DFT results

Within DFT-r2SCAN, ThPd$_2$Al$_3$ (P6/mmm) is found to have a total magnetic moment per atom of 0.00 Bohr magnetons per atom.
Co2CeSi2 (I4/mmm) (NM calculation) was studied in DFT-r2SCAN, where its enthalpy of formation equals -0.68 eV/atom.
FeS$_2$O$_6$F$_2$ (C2) was studied in r²SCAN+U, where its V/N equals 13.5 Å3/atom.
Within r²SCAN+rVV10, CsMg$_4$P$_3$ (P4/mmm) is found to have an enthalpy of formation of -0.81 eV/atom.
Zn$_2$AlCr$_3$Se$_8$ (R-3m) was studied in DFT-r2SCAN, where its ρ$_{calc}$ equals 5.35 g/cm^3, its E$_{hull}$ (compound itself excluded from the hull) equals 6 meV per atom and its cohesion energy equals 3.55 eV/atom.
Within DFT-PBE, Li$_2$CuAs (F-43m) is found to have an enthalpy of formation of -0.49 eV/atom.
Within DFT-HSE06, Rb$_2$BiTaO$_6$ (Fm-3m) is found to have a computed minimum direct energy gap of 1.79 eV.
Ba3NiOs2O9 (P-3m1) was studied in r²SCAN+U, where its V/N equals 13.1 Å3/atom.
BiNb2S4 (P-3m1) was studied in r²SCAN+rVV10, where its ρ$_{calc}$ equals 6.25 g/cm^3, its E$_{hull}$ (compound itself excluded from the hull) equals 107 meV per atom, its cohesion energy equals 5.06 eV/atom and its DOS at E$_F$ equals 0.50 per eV per atom.
BiCuP$_2$Se$_6$ (R-3) was studied in DFT-HSE06, where its computed band gap equals 1.94 eV. Experimentally, BiCuP2Se6 (P-31c) has a band gap of 1.2 eV (powder, 295 K, diffuse reflectance).
RbTiCl$_3$ (C2/m) was studied in r²SCAN+U+rVV10, where its largest atom-resolved magnetic moment equals 1.48 μB and its saturation magnetic polarisation J$_s$ equals 0.00 T.
Within DFT-r2SCAN, Rb$_3$LuF$_6$ (P2$_1$/c) is found to have a total magnetic moment per atom of 0.00 Bohr magnetons per atom.
Within DFT-r2SCAN, Mg3Nb4O13 (P-1) (no spin) is found to have a V/N of 12.6 Å3/atom.
Rb$_2$Pd$_3$Se$_4$ (Fmmm) was studied in r²SCAN+rVV10, where its V/N equals 26.3 Å3/atom.
Within r²SCAN+rVV10, Zn$_2$NCl (Pna2$_1$) is found to have a rigidity modulus of 27 GPa and a Young's modulus E of 69 GPa.
LiYb$_2$ZnSn$_2$ (P-6m2) was studied in DFT-r2SCAN, where its enthalpy of formation equals -0.60 eV/atom.
U$_2$Si (C2/m) was studied in DFT-r2SCAN, where its total magnetic moment per atom equals 0.00 Bohr magnetons per atom.
Within DFT-r2SCAN, Y2Rh3Ge5 (Ibam) is found to have a V/N of 17.7 Å3/atom.
Li$_4$Fe$_3$CrO$_8$ (C2/m) was studied in r²SCAN+U, where its largest atom-resolved magnetic moment equals 3.99 μB, its saturation magnetic polarisation J$_s$ equals 0.00 T and its E(lowest non-FM order) − E(FM) equals -35 meV per magnetic atom.
Within r²SCAN+U, MnSeO3 (P-31m) is found to have a largest atom-resolved magnetic moment of 4.22 μB, a saturation magnetic polarisation J$_s$ of 0.00 T and an E(lowest non-FM order) − E(FM) of -62 meV per magnetic atom. In experiments on MnSeO3 (perovskite, Pnma), the ordered moment is 4.64 μB (for Mn, 2.6 K, neutron powder diffraction).
FeVMoO$_7$ (R3) was studied in PET-OMat, where its thermal pressure coefficient at 300 K from a machine-learning potential equals 0.41 MPa/K.
RhPt$_4$Al$_3$ (Pbam) was studied in DFT-PBE, where its rigidity modulus equals 74.8 GPa and its Young's modulus E equals 200 GPa.
LaIrH$_6$ (R-3m) was studied in DFT-PBE, where its ρ$_{calc}$ equals 7.16 g/cm^3, its E$_{hull}$ (compound itself excluded from the hull) equals -125 meV per atom and its cohesion energy equals 3.56 eV/atom.
Li$_2$Fe$_3$O$_5$ (P1) (element: Fe) was studied in r²SCAN, contact part, where its Fermi contact hyperfine field at Fe equals 31.2 T.